{"compound": "Mn2PCl", "space_group": "Cm", "system": "under biaxial strain of +2.4% in the (001) plane", "method": "DFT-PBE", "density of states within about 0.4 eV of the Fermi level [states/eV per atom]": 0.650, "largest spin moment on one atom [μB]": 3.428}
{"compound": "HgSO4", "space_group": "F-43m", "lab value": "HgSO4 (Pmn21): band gap 4.13 eV (298 K, UV-Vis-NIR transmittance)", "method": "DFT (r2SCAN)", "calculated band gap [eV]": 2.0}
{"compound": "L10 PdFe", "system": "opposite spins on successive (110) layers", "method": "DFT-PBE", "remark": "doubtful: it includes the strain energy of another functional's geometry", "energy relative to the ferromagnetic start [meV per Fe atom]": 302.1}
{"compound": "CdMgSeTe", "space_group": "P4/mmm", "system": "same cell size and shape as HgMgSeTe", "method": "DFT (r2SCAN)", "density of states within about 0.2 eV of the Fermi level [states/eV per atom]": 0.101}
{"compound": "ordered GaTe0.5Se0.5", "space_group": "R3m", "system": "under biaxial strain of +1% in the (0001) plane", "method": "PBE+D3(BJ)", "volume [Å³ per atom]": 28}
{"compound": "MoReS4", "system": "sheet, -1.6% biaxial strain in its plane", "method": "DFT-PBE", "mean distance to the nearest neighbour [Å]": 2.394, "height between the outermost atoms [Å]": 3.327, "shortest distance from Mo to its first shell of neighbours [Å]": 2.407, "longest distance from Mo to its first shell of neighbours [Å]": 2.454}
{"compound": "Sr2HfGeO6", "space_group": "Fm-3m", "method": "DFT (LDA)", "calculated band gap [eV]": 3.9}
{"compound": "PtCuAl3", "space_group": "P3m1", "method": "DFT (r2SCAN)", "density of states within about 0.2 eV of the Fermi level [states/eV per atom]": 0.181}
{"compound": "TaNb2N3", "space_group": "R32", "system": "-1% biaxial strain in the (0001) plane", "method": "DFT-PBEsol", "lowest optical phonon at the zone centre (negative if imaginary) [cm⁻¹]": 254.3}
{"compound": "Pb2SnNb3O9", "space_group": "P4/mmm", "method": "PET-MAD-S 1.6 (machine-learned potential)", "volume [Å³ per atom]": 13}
{"compound": "ordered Sn0.5Ge0.5O2", "space_group": "Pnc2", "method": "DFT-PBEsol", "mean electron effective mass [electron masses]": 0.18}
{"compound": "NaVOH3", "space_group": "P-1", "system": "same cell size and shape as NaNbOH3", "method": "WC", "largest spin moment on one atom [μB]": 1.058}
{"compound": "In3P2As", "space_group": "Cm", "system": "Cm-ordered, unlike-pair fraction 50%", "method": "GW (G₀W₀@PBE)", "calculated smallest direct gap [eV]": 0.771}
{"compound": "LiGdOS", "space_group": "P4/nmm", "system": "under biaxial strain of -1% in the (001) plane", "method": "MACE-MPA-0 (machine-learned potential)", "energy relative to the unstrained cell [meV/atom]": 1.869, "mean in-plane stress, positive in tension [GPa]": -1.859}
{"compound": "InAlO3", "space_group": "C2/m", "system": "same cell size and shape as GaAlO3", "method": "DFT-PBEsol", "mean distance to the nearest neighbour [Å]": 1.779, "mean distance from the In site to its 6 nearest neighbours [Å]": 2.080}
{"compound": "Co3Cu4Al", "space_group": "P3m1", "method": "DFT-PBEsol", "net magnetic moment [μB per atom]": 0.6}
{"compound": "Mg3Cd4HgSe8", "space_group": "Pm", "system": "+1% biaxial strain in the (010) plane", "method": "DFT (LDA)", "longest distance from Se to its first shell of neighbours [Å]": 2.630, "strain normal to the (010) plane [%]": -1.099}
{"compound": "ordered Sn0.25Si0.75", "space_group": "Pmn21", "method": "GFN1-xTB (tight binding)", "lowest optical phonon at the zone centre (negative if imaginary) [cm⁻¹]": 40.39}
{"compound": "ordered GaSb0.75P0.25", "space_group": "P-43m", "method": "DFT (LDA)", "remark": "without LO-TO splitting", "highest zone-center phonon frequency [cm⁻¹]": 316}
{"compound": "rock-salt BaTe", "space_group": "Fm-3m", "system": "+2.4% axial strain in the [001] direction", "lab value": "unstrained BaTe (Fm-3m): volume 42.62 Å³/atom (diffraction)", "method": "DFT-PBEsol", "volume [Å³ per atom]": 43}
{"compound": "Ba2HfCrO6", "space_group": "I4/mmm", "method": "PBE+U", "lattice constant a [Å]": 5.723, "lattice constant c [Å]": 8.251}
{"compound": "defect chalcopyrite ZnGa2S4", "space_group": "I-4", "system": "+1% uniaxial strain along [100], other dimensions held", "method": "GLLB-SC", "calculated smallest direct gap [eV]": 3.927}
{"compound": "LiCuIn2S4", "space_group": "I-4", "method": "DFT-PBE", "remark": "without LO-TO splitting", "highest zone-center phonon frequency [cm⁻¹]": 365}
{"compound": "Fe2Pt3Ni3", "space_group": "Pmmm", "method": "EAM (force field)", "bulk modulus [GPa]": 194}